Within WC, tetragonal MnSn₂ (manganese distannide) (space group I4/mcm) (-1.5% equibiaxial strain in (100)) is found to have a magnetization M of 0.66 Bohr magnetons per atom.
Within PW91, Ge3SiO8 (space group P2/m) (+0.8% biaxial strain in the (010) plane) is found to have an average electron effective mass of 0.28 m0.
Within PBE+D3(BJ), monoclinic ZrSnSe₄ (space group P2/m) (cell parameters taken from ZrSnS₄) is found to have a DOS near EF (about ±0.2 eV) of 0.212 states/eV per atom.
Within DFT (PBE), Ti₃C₂Si MAX phase (+0.75% equibiaxial strain in (112̄0)) is found to have a unit-cell edge length a of 3.088 angstrom, a c of 17.86 angstrom, a ρ_calc of 4.433 g/cm³, a mean nearest-neighbour distance of 2.215 angstrom, a shortest C–X distance (X in the first shell) of 2.093 angstrom and a distance from carbon to the furthest atom in its first coordination sphere of 2.204 angstrom. When unstrained Ti3C2Si (P63/mmc) is measured, a = 3.066 Å (powder, X-ray diffraction) and the density is 4.52 g/cm³ (theoretical density from lattice parameters).
Within DFT (PBE), rhombohedral Si₂CGe (space group R3m) is found to have a formation enthalpy of 0.36 eV atom⁻¹.
Within DFT (PBE), tetragonal MoCo (space group P4/mmm) is found to have a volume per atom of 13.0 Å3/atom.
orthorhombic LiSr₂Co₃O₆ (space group Fmmm) was studied in PBE+U, where its magnetization M equals 0.00 Bohr magnetons per atom.
orthorhombic Hf₂W (space group Fmmm) was studied in MACE-MPA-0 (machine-learned potential), where its lowest Γ-point phonon frequency excluding acoustic modes (imaginary reported as negative) equals 40.98 1/cm.